DFT results

| Formula | Symmetry | Case | Functional | Bulk modulus [GPa] | observed |
|---|---|---|---|---|---|
| Zr2Pd2InAs | I-42d | - | PET-OMAD-S (machine-learned potential) | 127 | - |
| YAu3As2 | C2/m | - | PET-OMAD-S (machine-learned potential) | 92 | - |
| Ti2ZnN | P63/mmc | - | PET-OMat-S (machine-learned potential) | 124 | - |
| MgHgPb2P4 | I-4 | on the lattice of MgHgSn2P4 | PBEsol | 71 | - |
| In3Al4P4Sb3 | R3m | - | MACE-MPA-0 (machine-learned potential) | 61 | - |
| Pt | Fm-3m | - | SevenNet-l3i5 (machine-learned potential) | 248 | bulk modulus 278 GPa |
| B3Al5As3Sb5 | R3m | - | PBEsol | 68 | - |
| fcc Co | - | - | MEAM (force field) | 195 | bulk modulus 187 GPa (fcc) |
| V2ZrCo3 | P4/mmm | - | PBEsol | 198 | - |
| Sr2UMgO6 | Fm-3m | - | CHGNet 0.3.0 (machine-learned potential) | 117 | - |
| CaLa2O4 | Fd-3m | on the lattice of CaY2O4 | HSE06 | 185 | - |
| Zr6AuSn | Pm-3 | - | PET-OMAD-S (machine-learned potential) | 109 | - |